Computed values

compound	symmetry	case	functional	remark	result	experimental value
Zn3S2Te	I-4m2	uniaxial strain ∥ [001]: -0.5%	r2SCAN-L	-	calculated minimum direct band gap 1.498 eV	-
MoFe2Rh	I4/mmm	-	DFT (PBEsol)	-	elastic tensor component C12 121.5 GPa; elastic tensor component C13 75.62 GPa; elastic tensor component C33 182.3 GPa; elastic tensor component C44 191.3 GPa; largest local magnetic moment (spin contribution) 0.640 μB; VRH Poisson's ratio 0.136	-
Co2MnNiB2	Fmm2	+2.25% shear, axes [001] and [100]	MACE-MPA-0 (machine-learned potential)	without LO-TO splitting	highest optical phonon frequency at Γ 498 cm-1	-
Mn2PtGe	P4/mmm	-3.6% uniaxial strain along [100]	SCAN	-	calculated bandgap 0.0 eV	-
KLiPdF6	P312	-	r2SCAN meta-GGA	-	cell volume per atom 15 Å³ per atom	-
ordered Ge0.25Si0.75	P-4m2	uniaxial strain ∥ [100]: +1.6%	PET-MAD-S 1.6 (machine-learned potential)	-	strain energy 1.957 meV per atom; uniaxial stress (tension positive) 1.972 GPa	-
NaLiSn2Cl6	R3	-	DFT (PBEsol)	-	softest optical mode frequency at q = 0 (negative if unstable) 55.31 cm-1; average high-frequency dielectric constant 3.895; long-wavelength refractive index n∞ averaged over polarisation directions 1.974; signed birefringence (nε − nω) -0.011	-
InSn2Te3	P-3m1	-	DFT-LDA	-	D(E) averaged from about 0.2 eV below to about 0.2 eV above EF 0.410 states/eV per atom	-
B4AsP3	P6_3mc	-	PET-MAD-S 1.6 (machine-learned potential)	-	speed of sound (shear waves, polycrystal) 6.417 km s⁻¹; Debye temperature from elastic constants 912.0 K	-
Y2Pd2CdHgGe4	C222	-	HSE06 hybrid DFT	-	calculated bandgap 0.0 eV	-
GaAlNP	P-4m2	-	r2SCAN meta-GGA	-	lattice parameter a 3.507 Å; unit-cell edge length c 9.838 Å; mass density 3.889 g/cm^3; ⟨dNN⟩ 2.076 Å	-
ordered InP0.6Sb0.4	R3m	-	DFT (PBEsol)	-	cell volume per atom 29 Å³ per atom	-
LaRhP	P-6m2	-	rev-vdW-DF2	-	ΔEf -1.3 eV per atom	-
AlScIn2N4	Cmmm	-	r2SCAN meta-GGA	-	cell volume per atom 11 Å³ per atom	-
PtAg2Cu4	I4/mmm	-	rMS-RPBEl	-	ΔEf 0.1 eV per atom	-
Pb4HgZnTe6	P3m1	-	r2SCAN meta-GGA	without LO-TO splitting	highest optical phonon frequency at Γ 161 cm-1	-
InGa2AlSb4	P-42m	-	DFT-LDA	-	cell volume per atom 29 Å³ per atom	-
Ag4Au2TaNbS8	P-4m2	-1% (001) biaxial strain	DFT (PBEsol)	-	softest optical mode frequency at q = 0 (negative if unstable) 18.30 cm-1	-
CaC2N2Se2	C2/c	-	DFT (PBEsol)	-	ΔEf -0.2 eV per atom	-
CeCuGe	P6_3/mmc	-	DFT (PBEsol)	-	mass density 7.789 g/cm^3; ⟨dNN⟩ 2.649 Å; lattice parameter a 4.200 Å; unit-cell edge length c 7.712 Å; Cu-site bond length averaged over the 3 nearest neighbours 2.425 Å	a = 4.291, c = 7.889 Å (diffraction)
rhombohedral arsenic telluride	-	-	r2SCAN+D3(BJ)	-	lattice parameter a 4.045 Å; unit-cell edge length c 29.68 Å; mass density 6.309 g/cm^3; ⟨dNN⟩ 2.854 Å; minimum first-shell coordination distance d_min of As 2.825 Å; longest As bond length in the first coordination shell 2.972 Å	a = 4.047, c = 29.492 Å (300 K, powder diffraction); As2Te3 (monoclinic, C2/m): density = 6 g/cm³ (single crystal, 293 K)
Zr2GaC	R-3m	-	r2SCAN meta-GGA	-	basal-plane ρλ 13.59 10⁻¹⁶ Ω m²; c-axis resistivity scaling figure of merit (ρ0λ) 39.04 10⁻¹⁶ Ω m²	-
YCoC	P4_2/mmc	-	DFT (PBEsol)	-	magnetic moment per atom 0.1 μ_B/atom	-
barium zirconate	Imma	constrained to the SrZrO3 lattice	DD-RSH-CAM	-	calculated bandgap 6.0 eV	unstrained BaZrO3 (cubic perovskite, Pm-3m): band gap = 4.74 eV (UV-visible transmittance)